DFT results

Q: What does PBE+D3 give for CsRbO<sub>2</sub>(100) (space group Imm2, No. 44) (film thickness 10.5 Å)?
A: The valence band maximum below the vacuum level is 1.97 eV.

Q: What does r2SCANh give for In<sub>2</sub>GaAl<sub>3</sub>N<sub>6</sub> (space group P3m1, No. 156)?
A: The calculated largest E<sub>g</sub> near the Fermi energy is 2.187 eV and the calculated energy separation between the highest filled and lowest empty states is 2.187 eV.

When PbTe (Fm-3m) is measured, the band gap is 0.19 eV (rock salt, 4 K, earlier experiment).
Task: estimate the PBE0@PBE result for B1 lead telluride.
Answer: calculated bandgap 1.74 eV

In experiments on InP (F-43m), the bulk modulus is 72.9 GPa.
Task: estimate the AM05 result for indium phosphide.
Answer: incompressibility 64 GPa

Task: estimate the PET-OMat-S (machine-learned potential) result for GaAl<sub>3</sub>AsSb<sub>3</sub>(11-20) (space group R3m, No. 160) (film thickness 4.3 Å).
Answer: surface energy 0.44 J/m2

Task: estimate the DFT-PBE result for orthorhombic perovskite barium zirconium sulfide(001) (film thickness 10.6 Å).
Answer: E<sub>vac</sub> − E<sub>CBM</sub> 4.75 eV

Task: estimate the MACE-MPA-0+D3(BJ) (machine-learned potential) result for a sheet of MnZnPCl (space group R3m) (3 layers) (remark: not the ground state).
Answer: cleavage energy 0.26 J/m2

Task: estimate the DFT-PBE result for a sheet of Mo3SeS5 (remark: doubtful).
Answer: E<sub>vac</sub> − E<sub>CBM</sub> 3.85 eV

Measurements on WS2 (R3m) find an ionisation energy of 5.74 eV (film, 1 layer).
Task: estimate the rev-vdW-DF2 result for a freestanding sheet of 2H-tungsten disulfide (space group P6<sub>3</sub>/mmc, No. 194) (2 monolayers).
Answer: valence band maximum below the vacuum level 5.57 eV

Q: What does DFT-PBEsol give for LiInAsCl(11-20) (space group R3m, No. 160) (film thickness 4.2 Å)?
A: The valence band maximum below the vacuum level is 5.39 eV.

Q: What does DFT-PBEsol give for the (001) surface of FeTi2S4 (space group C2/m) (10.1 Å film) (remark: doubtful)?
A: The E<sub>vac</sub> − E<sub>F</sub> is 5.04 eV.

Task: estimate the RPBE result for Fe<sub>3</sub>Sn(110) (space group Fm-3m, No. 225) (film thickness 6.3 Å).
Answer: E<sub>vac</sub> − E<sub>F</sub> 4.17 eV